Benchmark for Sc6ReO12 (R-3)

### Lattice constant a
| source | value | notes |
|---|---|---|
| HSE06 hybrid DFT | 9.241 Å | calculated |
| measured | 9.248 Å | single crystal, single-crystal X-ray diffraction |

### Lattice constant c
| source | value | notes |
|---|---|---|
| HSE06 hybrid DFT | 8.687 Å | calculated |
| measured | 8.72 Å | single crystal, single-crystal X-ray diffraction |